Computed values

MoTaN2 (space group P-6) was studied in DFT-PBEsol, where its V/N equals 11 A^3/atom.

Experiment gives TiNiSn (F-43m) a volume of 17.47 Å³/atom (diffraction). Within MACE-MPA-0+D3(BJ) (machine-learned potential), half-Heusler TiNiSn (space group F-43m) is found to have a V/N of 17 A^3/atom.

Within DFT-PBE, InSc2N3 (space group P-3m1) (-1% uniaxial strain along [0001]) is found to have a m_e* of 0.53 m₀.

ordered HfGe0.5Si0.5O4 (space group I-4) (at 3 GPa) was studied in DFT-PBEsol, where its computed minimum vertical band gap equals 4.712 eV.